Ga$_2$Mn$_3$NbC$_2$ (P3m1), FM spin arrangement by DFT (PBEsol) => net magnetization 0.6 μ_B/atom
CoFeNb$_2$Zr$_2$ (P42$_1$2) by PET-OMat-S (machine-learned potential) (remark: without LO-TO splitting) => highest Γ-point phonon frequency 245 1/cm
Nb4Ru5Ag (C2/m) by DFT (PBEsol) => theoretical band gap 0.0 eV
VZr$_4$C$_4$ (I4/m) by DFT (PBEsol) => lowest optical-branch frequency at the BZ center (negative for an imaginary mode) 208.8 1/cm
Bi$_4$Cu$_2$Mg$_2$Ba$_3$ (P-3m1), (0001)-plane biaxial strain: +2% by HSE06 hybrid DFT => theoretical lowest direct bandgap 0.449 eV
Y2SbTe (Fd-3m) by DFT (PBEsol) => density of electronic states g(E) within roughly 0.4 eV on either side of the Fermi level 0.391 states/eV per atom, relative energy E$_{rel}$ (reference: R-3m ordering) -0.026 meV/atom
Co$_3$Cr (I4/mmm) by SevenNet-0 (machine-learned potential) => second-order elastic constant C$_{44}$ 95.56 GPa, Hill-averaged Poisson ratio 0.362, aggregate compressional wave velocity V$_P$ 5.280 km s⁻¹, S-wave velocity of the polycrystalline material 2.455 km s⁻¹, elastic-constant Debye temperature T$_D$ 373.3 K
ZnAgCr$_4$O$_8$ (F-43m) by r2SCAN+rVV10 => density of electronic states g(E) within roughly 0.4 eV on either side of the Fermi level 0.313 states/eV per atom, spin polarization P close to the Fermi level 99.62 %
Nb$_2$Ta$_5$ (I4/mmm), (001)-plane biaxial strain: -1.5% by r2SCAN meta-GGA => strain energy 7.001 meV/atom, average of the two in-plane principal stresses (tension taken as positive) -4.218 GPa
zinc monoxide (P3m1) by BLYP => harmonic mean of the directional hole effective masses 0.454 m_e [observed: ZnO (wurtzite, P63mc): hole mass = 0.59 m_e (single value)]
Ga$_3$RuLa (I4mm) by PBEsol+DMFT => largest long-lived d-shell local moment in the paramagnetic state 0.118 Bohr magnetons, maximum instantaneous local moment of a d shell 1.467 Bohr magnetons, ratio of the quasiparticle effective mass to the band mass 1.087
SbGaSeTe$_2$ (R3m), at 1 GPa by r2SCAN+D3(BJ) => theoretical band gap 0.0 eV
UNTe (P4/nmm) by HSEsol => theoretical band gap 0.0 eV
Ti$_2$TaS$_2$Se$_4$ (P3m1) by r2SCAN+D3(BJ) => length of lattice vector a 3.415 angstrom, lattice parameter c 19.39 angstrom, mass density 5.568 g cm⁻³, mean nearest-neighbor separation 2.530 angstrom
SrBaF$_2$ (R-3m) by DFT-LDA => mean atomic volume 26 A^3/atom
In$_2$TaO$_4$ (Imma) by r2SCAN meta-GGA => mean atomic volume 16 A^3/atom
HfNb2Cu (P4/mmm) by MS-PBEl => theoretical band gap 0.0 eV
SnVO$_4$ (I4$_1$md), up-up-down-down spin configuration by DFT (PBEsol) => theoretical band gap 0.0 eV
GeSiO4 (Cmmm) by G0W0+BSE => index of refraction at 589 nm (excitons included) 1.826
CuBiS (P1) by PET-OMat-S (machine-learned potential) (remark: without LO-TO splitting) => highest Γ-point phonon frequency 301 1/cm
C7H5Br2NO2 (P-1), -2% uniaxial strain along [001] by rVV10 => harmonic mean of the directional hole effective masses 2.925 m_e, strain energy 0.073 meV/atom, applied uniaxial stress (σ > 0 for tension) -0.078 GPa
CuSc$_2$ (I4/mmm) by DFT (PBEsol) (remark: without LO-TO splitting) => highest Γ-point phonon frequency 203 1/cm
Au$_3$Cu$_5$Co$_2$Fe$_2$ (Cm), (001)-plane biaxial strain: -1% by HSE12s => density of electronic states g(E) within roughly 0.4 eV on either side of the Fermi level 0.236 states/eV per atom, spin polarization P close to the Fermi level -8.31 %, highest spin magnetic moment among all atomic sites 3.520 Bohr magnetons
Al$_2$Au$_2$Y (I4/mmm) by r2SCAN meta-GGA => density of electronic states g(E) within roughly 0.2 eV on either side of the Fermi level 0.471 states/eV per atom
NbW4Mo5 (P4/mmm), -2% uniaxial strain along [001] by SCAN+rVV10 => density of electronic states g(E) within roughly 0.2 eV on either side of the Fermi level 0.541 states/eV per atom
Hg2ZnTe3 (P-3m1) by rSCAN => theoretical band gap 0.0 eV
silicon monophosphide (P-3m1) by r2SCAN+D3(BJ) => mean atomic volume 20 A^3/atom [observed: SiP (Cmc21): volume = 20.64 Å³/atom (293 K, diffraction)]
inverse perovskite AlTi$_3$N, +3.6% [001] uniaxial strain, lateral dimensions fixed by BLYP => strain energy 7.059 meV/atom, applied uniaxial stress (σ > 0 for tension) 4.581 GPa
CdHgSSe (Pmm2) by DFT (PBEsol) => mean atomic volume 27 A^3/atom
MoWNbS$_6$ (P3m1) by DFT-LDA => density of electronic states g(E) within roughly 0.2 eV on either side of the Fermi level 0.283 states/eV per atom
NiCdO$_2$ (Pmmm), fixed MgNiO$_2$ cell by HSE06 hybrid DFT => mean nearest-neighbor separation 2.088 angstrom, ⟨d$_{NN}$⟩ (Cd site, 6-fold coordination) 2.091 angstrom
Pt$_3$PdZr$_6$Ta$_6$ (R3) by r2SCAN meta-GGA => mean atomic volume 19 A^3/atom